Simulation summary

In1 O3 Sc1 [No. 185]; DFT-r2SCAN; maximum directional lattice thermal conductivity at 300 K from the Boltzmann transport equation with r2SCAN 3.65 W/(m K)
Al3 Fe1 Ho2 [No. 166]; r2SCAN+rVV10; ΔH_f -0.45 eV/atom
ordered Mg0.5Hg0.5SnP2 [No. 82]; Boltzmann equation in r2SCAN+rVV10; proportion of κ_L due to wave-like phonon tunnelling at 300 K (Boltzmann equation, r2SCAN) 1.34 %; κ_ph anisotropy ratio (max/min, 300 K, r2SCAN-BTE) 1.25; worst-direction phonon thermal conductivity k_ph at 300 K (Boltzmann transport, r2SCAN) 3.84 W/(m K); average frequency-normalised phonon linewidth at 300 K (Boltzmann transport, r2SCAN) 0.91 %; r²SCAN+rVV10 κ_l,avg at T = 300 K 4.48 W/(m K)
alpha-GaGeTe; r2SCAN+D4; volume per atom 27.8 Å3/atom
NaC6O3N3H15Br [P31c]; G0W0@r2SCAN; theoretical smallest direct gap from G₀W₀, neglecting the electron–hole interaction 7.62 eV
AuAsS [P21/m]; rev-vdW-DF2; ρ_calc 7.37 g/cc; energy relative to the most stable decomposition products 104 meV atom⁻¹
Cu2 Fe1 Se4 Si1 [No. 31]; DFT-r2SCAN; volume per atom 21.1 Å3/atom
SrUO2(SeO3)2 [P-1]; HSE06+D3; ΔH_f -2.12 eV/atom
orthorhombic Sr2Si, temperature: 900, bands: hse06, doping: 20; r2SCAN's bands fitted to HSE06's (with spin-orbit coupling); bandgap of the input band structure (HSE06 with spin-orbit coupling, negative if the bands overlap) 0.83 eV
Al1 Fe3 H1 [No. 221]; DFT-r2SCAN; volume per atom 10.2 Å3/atom
alpha-Ta2C [No. 164]; r2SCAN, intrinsic part, bands filled at 300 K; SHC for spin along the spin-current direction (r2SCAN) 78 ħ/e S/cm; spin-Hall conductivity (SHC) at the r²SCAN level -1181 ħ/e S/cm
zinc blende InP; AMSET without the carriers' screening of phonons (r2SCAN's bands fitted to HSE06's, with spin-orbit coupling); fraction of hole scattering due to polar phonons in the pure crystal at 600 K 90 %; AMSET peak σS² along the most favorable axis divided by σS² along the least favorable axis at equal p-type doping and 600 K 1.0; peak thermoelectric power factor (PF) for holes along the most favorable axis calculated with AMSET at 600 K 40.0 μW/(cm K²); hole conductivity σ_p from AMSET (10¹⁹ holes/cm³, 600 K) 61 S/cm; μ_h (p = 10¹⁹ cm⁻³, 600 K, AMSET) 38 cm²/(V s)
Ag2 Cd1 S2 Se2 Si1 [No. 7]; DFT-r2SCAN; K_0 55 GPa
S2 Se1 Zn3 [No. 9]; G0W0@r2SCAN; G₀W₀ valence-band complexity factor 1.4; G0W0 hole effective mass along the lightest direction 0.51 m0; m_h* (G0W0, heaviest direction) 0.96 m0; assured G₀W₀ valence-band complexity factor 1.4; assured G0W0 hole DOS effective mass 0.91 m0
Sc2Hf3N4 [C2/m]; DFT-r2SCAN; ρ_calc 9.82 g/cc; energy relative to the most stable decomposition products 77 meV atom⁻¹; cohesive energy per atom 7.00 eV/atom; density of states at the Fermi level 0.33 per eV per atom
ZrO2 [P42/nmc]; r2SCAN+rVV10; ΔH_f -3.79 eV/atom; vs measured: ZrO2 (phase not stated): formation enthalpy = -1080 kJ/mol, or -3.731 eV/atom (298 K)
Mo1 O24 Sb14 [No. 1]; r2SCANh; static ε_r 9.2
Sr2IrGa [Amm2]; DFT-r2SCAN; elastic shear modulus 21 GPa; elastic modulus (E) 54 GPa
(001) H8 Na1 Ni4 surface [No. 119], spin polarisation off; DFT-r2SCAN (remark: perhaps lowered by a distortion); surface energy 0.54 J/m²
Ba1 Ca2 Sb2 [No. 164]; r2SCAN+rVV10; K_0 33 GPa
La4Ge2Cl3 [P-3m1]; anisotropic Eliashberg theory in r2SCAN; anisotropic Eliashberg T_c (r2SCAN) 0.0 K
N1 O1 Ti3 [No. 12]; DFT-r2SCAN; elastic shear modulus 96 GPa; elastic modulus (E) 249 GPa
Ag1 Ba1 Se3 Y1 [No. 63]; r2SCANh; volume per atom 27.2 Å3/atom; vs measured: volume = 26.36 Å³/atom (diffraction)
Cl2 Fe2 Mg1 Mo2 O8 [No. 12]; DFT-r2SCAN; 1/α at 30.4 nm (TDDFT) 26.2 nm; 1/α at 58.4 nm (TDDFT) 12.3 nm; R(30.4 nm) from TDDFT 0.29 %; R(58.4 nm) from TDDFT 4.66 %